[r2SCAN] half-Heusler CoSnTi: average volume per atom = 17.4 Å³/atom [observed: volume = 17.97 Å³/atom (diffraction)]
[PBE0] B2 AlCo (Pm-3m): average volume per atom = 11.9 Å³/atom
[BLYP] barium manganese fluoride (BaMnF4) (Cmc21): average volume per atom = 17.1 Å³/atom [observed: volume = 15.93 Å³/atom (245 K, diffraction)]
[B3LYP] thenardite (Na2O4S) (Fddd): average volume per atom = 12.9 Å³/atom [observed: volume = 12.67 Å³/atom (diffraction)]
[r²SCAN+rVV10] cubic KO3Ta: average volume per atom = 12.6 Å³/atom [observed: volume = 12.69 Å³/atom (298 K, diffraction)]
[BEEF-vdW] BaSrTi2O6 (Fm-3m): average volume per atom = 12.7 Å³/atom
[r²SCAN0] orthorhombic perovskite NdO3Sc: average volume per atom = 12.8 Å³/atom [observed: volume = 12.91 Å³/atom (diffraction)]
[revTPSS] pyrite-type NiSe2: average volume per atom = 16.7 Å³/atom [observed: volume = 17.67 Å³/atom (diffraction)]
[optB86b-vdW] Magnéli phase O29W10: average volume per atom = 14.0 Å³/atom [observed: volume = 13.67 Å³/atom (diffraction)]
[HSE06] paraelectric CsH2O4P: average volume per atom = 15.0 Å³/atom [observed: volume = 14.67 Å³/atom (diffraction)]
[PBE0] rhenium silicide (ReSi) (P213): average volume per atom = 13.4 Å³/atom [observed: volume = 13.61 Å³/atom (diffraction)]
[r²SCAN-L] B2 RuZr (Pm-3m): average volume per atom = 17.5 Å³/atom [observed: volume = 17.16 Å³/atom (diffraction)]
[AM05] α-Li2O: average volume per atom = 8.1 Å³/atom [observed: volume = 8.19 Å³/atom (diffraction)]
[BLYP] IrSn2 (Fm-3m): average volume per atom = 23.7 Å³/atom [observed: volume = 21.22 Å³/atom (diffraction)]
[OFR2] rhodium silicide (RhSi) (P21/c): average volume per atom = 13.2 Å³/atom [observed: volume = 13.04 Å³/atom (diffraction)]
[PBE+D3] yttrium aluminum oxide (YAlO3) (Pnma): average volume per atom = 10.2 Å³/atom [observed: YAlO3 (P63/mmc): volume = 12.34 Å³/atom (diffraction)]